According to the study of a defect (r2SCAN+rVV10, against HSE06's band edges), interstitial As in PdSiSe3 [C2/m] has a defect formation enthalpy at mid-gap E_F under the growth conditions most favourable to the defect of 2.53 eV and a formation energy of the interstitial with the Fermi level at midgap, referenced to the pure element of 2.10 eV.
At the r²SCAN level, Hf₅ZrN₆ [C2/m, #12] shows a formation energy from the elements of -1.89 eV/atom.
At the r2SCAN+rVV10 level, Mn2ZrSe6 [P-3m1] shows a formation energy from the elements of -0.96 eV/atom.
At the RPBE level, the (11-3) surface of YPd3P2 [C2/m] shows a DFT-RPBE CO adsorption energy of -0.848 eV.
At the HSE06 level, Na₄SiO₄ [P1̄, #2] shows a calculated energy band gap of 5.04 eV.
According to r2SCAN+rVV10, the (213) CuAlSnSe₄ surface [I4̄, #82] (remark: may be polar) has an E_surf of 0.68 J/m².
At the DD-r2SCANH with spin-orbit coupling level, olivine-type Ca₂GeO₄ shows an excess of the smallest direct bandgap over the fundamental bandgap at the DD-r2SCANH level of 0.07 eV.
At the r²SCAN level, KMgBi [P4/nmm] shows a ρ_calc of 4.50 g/cm³, an energy above the convex hull of competing phases of -148 meV per atom and an E_coh per atom of 2.24 eV/atom.
At the r²SCAN level, cubic ZrO shows a magnetic moment of 0.00 Bohr magnetons per atom.
At the r²SCAN level, the (0001) surface of BaSnTeO6 [P312] (remark: may be polar) shows an E_surf of 2.01 J/m².
According to a hydrogen-like model (on r2SCAN+rVV10's band mass), H in an interstitial position (Hᵢ) in Hg₂ZnSe₃ [Cc, #9] (remark: a hydrogen-like estimate) has a donor ionisation energy E_C − E_D calculated with HSE06 of 0.00 eV and a deepest defect transition level measured from the nearer of the VBM and CBM (HSE06) of 0.00 eV.
According to G0W0 from r2SCAN, LuGa7(BF4)8 [I-42m] (start: r²SCAN) has a minimum direct G0W0 band gap (r2SCAN starting point) of 3.06 eV and an offset of the smallest direct gap above the band gap in G0W0 starting from r2SCAN of 0.02 eV.
According to r2SCAN+rVV10, ZnGa₃ON₃ [P3m1, #156] has an atomic volume of 11.4 Å3/atom.
At the an estimate of Ce³⁺'s light (PBEsol ΔSCF and a learned potential's force constants, scaled to measurement) level, SrAlSiN₃ [P2₁, #4] shows a predicted energy of the 5d–4f luminescence of Ce³⁺ of 2.56 eV.
At the the RPA on parting layers (on PBEsol's orbitals, with r2SCAN+rVV10's spacing and relaxation) level, Sb₂TeSe₂ [R3m, #160] shows an exfoliation energy per unit area at the RPA level of 21.3 meV/Å^2.
According to r2SCAN+rVV10, the (103) Y₂BC₂ surface [I4/mmm, #139] has an E_surf of 1.91 J/m².
According to r²SCAN, Ti₃Cu₄ [I4/mmm, #139] (remark: the magnetic order is undecided) has a magnetic moment of 0.00 Bohr magnetons per atom.
At the r²SCAN level, the (100) Li₈Cd surface [I4/mmm, #139] shows an E_surf of 0.55 J/m².
At the r²SCAN level, the (310) MgSc₂O₄ surface [Fd3̄m, #227] shows an E_surf of 1.60 J/m².
At the r²SCAN level, Li₂HfWO₆ [R3, #146] shows a shear modulus μ of 87 GPa and a Young's modulus of 213 GPa.
At the r²SCAN level, Zn8NiTa15N32 [C2] shows a ρ_calc of 9.43 g/cm³, an energy above the convex hull of competing phases of 85 meV per atom, an E_coh per atom of 6.04 eV/atom and a total density of states (TDOS) at E_F of 0.20 per eV per atom.
At the r²SCAN level, AgCoS2 [R-3m] shows a formation energy from the elements of -0.40 eV/atom.
At the r2SCAN+rVV10 level, CdI2-type VI₂ shows a sliding barrier ΔE_slide of 1.09 meV/Å^2.
At the r²SCAN level, the (111) Cu₂PtGa surface [P4/mmm, #123] shows a workfunction of 4.91 eV.
According to r²SCAN, InIr2O6 [P21/m] has a B_0 of 196 GPa.
At the r²SCAN level, Ti₆N₅ [C2/m, #12] shows a shear modulus μ of 147 GPa and a Young's modulus of 371 GPa.
At the r²SCAN level, CoGaAl [Pnma, #62] shows an atomic volume of 14.7 Å3/atom.
According to r²SCAN, Mg₅CdS₆ [P31m, #157] has an ε_∞ (r2SCAN) of 3.99.
According to r2SCAN, Reuss's bound at 300 K, ScGe₃ [Cmcm, #63] has a bulk modulus (Reuss bound) at 300 K calculated with r²SCAN of 80.9 GPa.
At the r²SCAN level, thiospinel MgCr₂S₄ shows a ρ_calc of 3.23 g/cm³, an energy above the convex hull of competing phases of -25 meV per atom and an E_coh per atom of 4.17 eV/atom.
At the r2SCAN+rVV10 level, PaMnSi₂ [Pnma, #62] shows a shear modulus μ of 83 GPa and a Young's modulus of 206 GPa.
According to r²SCAN, the (131) MoGa₂ surface [Cmcm, #63] has an E_surf of 1.82 J/m².